Computed values

Crystal  Symmetry  System  Method  Calculated E_gap [eV]  experiment
ZrGeTe4  Cmc21  (110) surface, 7.7 Å film  HSE06@PBE  0.95  ZrGeTe4 (Cmc21): optical gap 0.5 eV (roughly, an indirect gap, at room temperature, from a Tauc plot, on bulk flakes)
As3BGaIn  P3m1, trigonal  -  LDA  0.00  -
(110) B2 HfOs surface  -  9.1 Å thick  PBEsol  0.00  -
N4TeZn3  Pmn21, orthorhombic  -  HSE06@PBE  1.72  -
Hf2O8SiTi  Imm2, orthorhombic  -  PBE  2.33  -
BaBr12Cs8Pb  R-3, rhombohedral  -  PBE  3.96  -
(100) As2Ir2La surface  P4/nmm, tetragonal  4.3 Å thick  PBE  0.00  -
(10-10) 2H-GeSi surface  -  slab thickness 10.3 Å, H-passivated  PBE0@PBE  2.07  Si0.5Ge0.5 (alloy, amorphous): optical gap 1.45 eV (film, hydrogenated a-Si,Ge:H, about 50 at.% Ge, glow discharge, Tauc plot)
Bi2Li9Sb  Immm, orthorhombic  -  PBEsol  0.48  -
Al3As4GaIn2Sb2  C2, monoclinic  -  PBEsol  0.32  -
GaInN2  Pmc21, orthorhombic  -  PBE+D3  0.57  In0.5Ga0.5N (alloy, wurtzite, P63mc): band gap 1.75 eV (film, 295 K, optical absorption)
F5MgV  C2/c, monoclinic  -  HSE06  3.27  -
rock salt calcium telluride  Fm-3m, cubic  -  PBE  1.52  optical gap 4.1 eV
Ga3Al2As4Sb  Imm2  (010) surface, 8.3 Å film  PBEsol  0.84  -
(001) face-centered cubic iridium surface  -  11.5 Å thick  PBE  0.00  bulk Ir (fcc, Fm-3m): band gap 0 eV (a metal, no gap)
CdO4Zn3  P-43m, cubic  -  HSE06  1.90  CdO4Zn3 (alloy, P63mc): band gap 2.46 eV (film, near-band-edge luminescence)